1. Hf3TiN4 (space group P-6m2, no. 187): PET-OMAD-S (machine-learned potential) volume per atom 10.9 Å^3/atom
2. Cd2SSe (space group P-4m2, no. 115): PET-MAD-S 1.6 (machine-learned potential) volume per atom 27.0 Å^3/atom
3. L12 lanthanum tristannide (space group Pm-3m, no. 221): GGA-PBEsol volume per atom 26.5 Å^3/atom [lab value: volume = 27.34 Å³/atom (diffraction)]
4. B2 MgAg, (001) biaxial strain, ε = +1.5%: DFT-LDA (remark: doubtful: the k-mesh, or the interpolation on it, may be too coarse) volume per atom 17.2 Å^3/atom [lab value: unstrained MgAg (Pm-3m): volume = 16.85 Å³/atom (diffraction)]